Simulation summary

According to PET-OMAD-S (machine-learned potential), MnP-type platinum monogermanide has a volume of 16.1 Å³/atom. When it is measured, the volume is 16.08 Å³/atom (diffraction).

According to DFT (r2SCAN), hexagonal potassium antimonide has a volume of 43.1 Å³/atom. When it is measured, the volume is 42.02 Å³/atom (diffraction).

At the SevenNet-0 (machine-learned potential) level, InAl2N3 (Cmc21) shows a volume of 12.1 Å³/atom.

According to PET-MAD-S 1.6 (machine-learned potential), LaRu2Si2 (I4/mmm) has a volume of 18.0 Å³/atom.

At the DFT-PBEsol level, NaLiAg2Cl4 (Pmm2) shows a volume of 19.9 Å³/atom.

According to DFT-PBEsol, In3Ga3As5P (Cm) has a volume of 25.0 Å³/atom.

At the DFT (r2SCAN) level, HfWN2 (P-6m2) shows a volume of 11.0 Å³/atom.

At the rigid-ion Morse (force field) level, SnGeSi4O12 (C2) shows a volume of 14.3 Å³/atom.

According to DFT-PBEsol, Sr3Zr2SnO9 (Cmmm) has a volume of 13.9 Å³/atom.

At the DFT-PBEsol level, MnNiTe2 (R-3m) shows a volume of 20.0 Å³/atom.

According to LDA+U, VCrO2Cl2 (Pmm2) has a volume of 15.6 Å³/atom.

According to vdW-DF, KRbZrF6 (P-3m1) has a volume of 18.1 Å³/atom.

At the PET-OMat-S (machine-learned potential) level, wurtzite MgTe (P63mc) shows a volume of 34.5 Å³/atom. Experiment gives it a volume of 33.00 Å³/atom (diffraction).

According to DFT-PBE, CrCTe (Pmn21) has a volume of 15.4 Å³/atom.

According to DFT (r2SCAN), ordered Sc0.5Al0.5N (Cm) has a volume of 12.1 Å³/atom.

At the SevenNet-0 (machine-learned potential) level, Sn4Se3S (Pm-3m) shows a volume of 27.1 Å³/atom.

According to DFT-PBEsol, FeNiB2 (Pmn21) has a volume of 7.7 Å³/atom.

At the SevenNet-0+D3(BJ) (machine-learned potential) level, GaAl2N3 (Pm) shows a volume of 10.8 Å³/atom.

At the PET-MAD-S 1.6 (machine-learned potential) level, ordered In0.5Al0.5As0.5Sb0.5 (R3m) shows a volume of 23.1 Å³/atom.

At the MACE-MPA-0 (machine-learned potential) level, InAlNSb (P3m1) shows a volume of 22.3 Å³/atom.

According to PBE+D3(BJ), Bi2In2As3Br3 (Cm) has a volume of 28.9 Å³/atom.

According to DFT-PBEsol, hexagonal delafossite copper scandium oxide has a volume of 12.6 Å³/atom. When it is measured, the volume is 12.77 Å³/atom (100 K, diffraction).

At the DFT-PBEsol level, Ru2CoCu (Pmmm) (remark: doubtful) shows a volume of 12.1 Å³/atom.

At the DFT-PBE level, w-BN (P63mc) shows a volume of 6.0 Å³/atom. In the lab, BN (F-43m) shows a volume of 5.91 Å³/atom (diffraction).

At the DFT-PBEsol level, ordered Sn0.25Ge0.75 (R3m) shows a volume of 25.8 Å³/atom.

According to PET-OMAD-S (machine-learned potential), ordered Zn0.125Cd0.875S0.5Se0.375Te0.125 (Pm) has a volume of 26.3 Å³/atom.

According to PET-OMAD-S+D3(BJ) (machine-learned potential), theta-aluminum oxide has a volume of 9.3 Å³/atom. Experiment gives Al2O3 (C2/m) a volume of 9.37 Å³/atom (diffraction).

According to DFT (LDA), Ga3Al2As4P (Cm) has a volume of 21.7 Å³/atom.

According to PBE+D3(BJ), LiBi8InTe14 (P2/m) has a volume of 32.2 Å³/atom.

According to DFT-PBEsol, Lu2Zn17 (R-3m) has a volume of 15.0 Å³/atom. In experiments on Lu2Zn17 (R-3m), the volume is 15.85 Å³/atom (diffraction).

At the DFT-PBEsol level, Ba3Sr (Fm-3m) shows a volume of 56.3 Å³/atom.

At the DFT-PBEsol level, ordered Hf0.5Ti0.5Ge0.5Si1.5 (C2) shows a volume of 15.2 Å³/atom.